[evGW0 from r²SCAN] monoclinic thallium indium disulfide: lowest direct quasiparticle bandgap at the evGW₀ level = 2.71 eV [experiment: smallest direct gap = 2.58 eV (layered, 10 K, absorption and reflection spectroscopy)]
[evGW0 from r²SCAN] monoclinic BiSbO2S in P21/m: lowest direct quasiparticle bandgap at the evGW₀ level = 2.46 eV